First-principles data

Compound, Symmetry, System, Theory, Result, measured
ZrGaZn2, "I4/mmm, #139", -, LDA, density of states within about 0.2 eV of the Fermi level 0.511 states/eV per atom; mean Fermi velocity 5.754 10⁵ m/s, -
Mn6N, "P-31m, #162", "biaxial ε∥ = +1.6%, (0001) plane", HSE06, "density of states within about 0.2 eV of the Fermi level 0.585 states/eV per atom; energy relative to the unstrained cell 6.271 meV/atom; mean in-plane stress, positive in tension 6.678 GPa", -
Mg4RhCu3, P4/mmm, -, r²SCAN, density of states within about 0.2 eV of the Fermi level 0.408 states/eV per atom, -
CuGe2P3, Imm2, on the lattice of CuSi2P3, AM05, density of states within about 0.2 eV of the Fermi level 0.070 states/eV per atom, -
NbWRuC, "P-6m2, #187", -, r²SCAN, density of states within about 0.2 eV of the Fermi level 0.543 states/eV per atom, -
gamma′-tetracobalt nitride, -, "biaxial ε∥ = -1.5%, (111) plane", AM05, "density of states within about 0.2 eV of the Fermi level 1.343 states/eV per atom; spin polarisation near the Fermi level -76.09 %; largest spin moment on one atom 1.886 μB; energy relative to the unstrained cell 5.375 meV/atom; mean in-plane stress, positive in tension -5.853 GPa", "Co4N (Pm-3m): ordered moment = 1.43 μB (film, for Co, 300 K, XMCD)"
WRuAg2, "Ama2, #40", -, mTASK, density of states within about 0.2 eV of the Fermi level 0.439 states/eV per atom, -
palladium diantimonide, "Pnnm, #58", "+2.4% strain along [010], no Poisson relaxation", SCAN, "density of states within about 0.2 eV of the Fermi level 0.374 states/eV per atom; energy relative to the unstrained cell 7.651 meV/atom; uniaxial stress, positive in tension 4.150 GPa", -